First-principles data

CuAu-I-type MnPt / DFT-PBE (remark: doubtful: the run may have ended in a false, metastable or unconverged electronic or spin state) / density of states within about 0.4 eV of the Fermi energy 0.525 states/eV per atom / maximum local spin moment 3.625 μB; vs expt.: ordered moment 4.3 μB (powder, for Mn, 295 K, neutron diffraction)
Ti2S3Se in P3m1, trigonal / rev-vdW-DF2 / cell parameter a 3.415 angstrom / lattice parameter c 11.54 angstrom / density 3.860 g/cc / ⟨dNN⟩ 2.440 angstrom / minimum first-shell distance around Ti 2.399 angstrom / longest Ti bond length in the first coordination shell 2.564 angstrom
Cr2MoSi6 in C222, orthorhombic, biaxially strained by -2.4% in the (001) plane, cell otherwise fixed / DFT-PBE / theoretical band gap 0.3 eV
Ga12Th in Fm-3m, cubic / DFT (LDA) / density of states within about 0.4 eV of the Fermi energy 0.407 states/eV per atom
GeSnO2 in Pma2, orthorhombic / rev-vdW-DF2 / volume 17 Å^3/atom
NbHf2Y in Pmm2, orthorhombic / optB88-vdW / density of states within about 0.2 eV of the Fermi energy 1.047 states/eV per atom / average Fermi velocity 2.634 10⁵ m/s
Ni2ZnO4 in Fd-3m, cubic, without spin polarization / DFT (LDA) / theoretical band gap 0.0 eV
elemental rhodium / DFT-PBEsol / density of states within about 0.2 eV of the Fermi energy 1.263 states/eV per atom / average Fermi velocity 6.238 10⁵ m/s / Hill-averaged shear modulus GH 175.4 GPa / modulus of elasticity (Hill average) 439.7 GPa / elastic stiffness coefficient c11 471.5 GPa / elastic stiffness coefficient c12 209.6 GPa; vs expt.: shear modulus 153 GPa, Young's modulus 378.93 GPa (A1), C11 413 GPa (fcc, 300 K), C12 194 GPa (single crystal)
Pd2CaGe2 in I4/mmm, tetragonal / DFT-PBE / density of states within about 0.2 eV of the Fermi energy 0.512 states/eV per atom
rhombohedral TaBiBa2O6, ε_[0001] = -1%, uniaxial / DFT-PBEsol / cell parameter a 6.105 angstrom / lattice parameter c 14.50 angstrom / density 8.093 g/cc / ⟨dNN⟩ 2.173 angstrom / minimum first-shell distance around O 1.995 angstrom / longest O bond length in the first coordination shell 1.995 angstrom
NiLa2O4 in Fmmm, orthorhombic / MACE-MPA-0 (machine-learned potential) / volume 14 Å^3/atom; vs expt.: NiLa2O4 (Cmce): volume 13.44 Å³/atom (diffraction)
Cs2Ni3CrF12 in R-3m / PBE+U / E_form -2.6 eV per atom